beta1-trinickel silicide was studied in r2SCAN meta-GGA, where its volume equals 10.4 Å3/atom. YC6 (Pm-3m) was studied in TPSS, where its formation energy from the elements equals 1.97 eV per atom. In2NSb (P-4m2) was studied in TPSS, where its DOS within ~0.2 eV of EF equals 0.426 states/eV per atom and its Fermi-surface average of vF equals 5.282 10⁵ m/s. Ca6As2PI3 (C2/m, no. 12) was studied in DFT-LDA, where its volume equals 28.5 Å3/atom. Within DFT (PBEsol), hcp yttrium (P63/mmc, no. 194) is found to have a ρ(300 K) of 50.9 μΩ·cm. Experimentally, Y (P63/mmc) has a resistivity of 59.6 μΩ cm (hcp, 298 K). Within MS2, VW (Pm-3m, no. 221) is found to have a volume of 14.3 Å3/atom. Within PET-OMAD-S (machine-learned potential), β-Sn (I41/amd) (-2.4% biaxial strain in the (001) plane) is found to have a softest optical mode frequency at q = 0 (negative if unstable) of 46.66 cm⁻¹. Within DFT (PBE), zinc-blende ZnSe (biaxial ε∥ = +1%, (111) plane) is found to have a ΔE vs. the undeformed cell of 1.675 meV/atom and an avg. in-plane stress (+ = tension) of 1.147 GPa. Within DFT (PBEsol), Pt6ZnSn (Fm-3m, no. 225) is found to have a DOS within ~0.4 eV of EF of 0.590 states/eV per atom, a Hill-averaged shear modulus GH of 79.40 GPa, an E_VRH of 214.4 GPa, a maximum zone-centre vibrational frequency of the computational cell of 200.1 cm⁻¹, a mixing enthalpy with respect to Pm-3m Pt3Sn and Pm-3m Pt3Zn of -4.815 meV/atom and a Poisson's ratio (Voigt–Reuss–Hill average) of 0.350. Within HSE06@PBE, B3N2P (I-4m2, no. 119) (biaxial ε∥ = +1%, (100) plane) is found to have a calculated VBM–CBM gap of 2.02 eV. TaV3 (Fm-3m, no. 225) was studied in PET-OMAD-S (machine-learned potential), where its Hill-averaged shear modulus GH equals 10.59 GPa, its E_VRH equals 31.09 GPa, its maximum zone-centre vibrational frequency of the computational cell equals 257.0 cm⁻¹, its mixing energy relative to V and Ta in the Im-3m structure equals 40.10 meV/atom, its Poisson's ratio (Voigt–Reuss–Hill average) equals 0.469 and its isotropic aggregate VP equals 4.277 km/s. Within DFT (PBEsol), MgZn2Se3 (I-4m2, no. 119) is found to have a bulk modulus of 59 GPa. Within DFT (PBEsol), InBN2 (P-4m2) (+1% biaxial strain in the (001) plane) is found to have a speed of sound (shear waves, polycrystal) of 4.193 km/s and a ΘD (elastic) of 645.0 K. HfSiC2 (P-4m2, no. 115) ((001) biaxial strain, ε∥ = +1.5%, ε⊥ = 0) was studied in r2SCAN meta-GGA, where its ΔE vs. the undeformed cell equals 6.938 meV/atom and its avg. in-plane stress (+ = tension) equals 5.564 GPa. cubic cobalt diselenide was studied in DFT (PBEsol), where its density equals 7.648 g/cm3, its ⟨dNN⟩ equals 2.370 Å, its lattice parameter a equals 5.732 Å and its ⟨dNN⟩ (Co site, 6-fold coordination) equals 2.370 Å. In the lab, CoSe2 (Pa-3) shows a density of 7.1618 g/cm³ (300 K) and a = 5.859 Å (diffraction). AgAl5 (P2/m) was studied in DFT (PBEsol), where its DOS within ~0.2 eV of EF equals 0.361 states/eV per atom, its directionally averaged bare plasma frequency equals 8.853 eV and its ρ × λ (directional average) equals 7.679 10⁻¹⁶ Ω m².